Simulation summary

Calculations on Sc2O3 (scandium oxide) (space group R-3c) (at 2 gigapascals) with rigid-ion Morse (force field) yield an atomic volume of 11.6 Å³/atom. Measurements on Sc2O3 (Ia-3) at ambient pressure find a volume of 11.89 Å³/atom (296 K, diffraction). Calculations on LaB12Sn (space group P4/mmm) with MACE-MPA-0 (machine-learned potential) yield an enthalpy of formation of -0.22 eV/atom.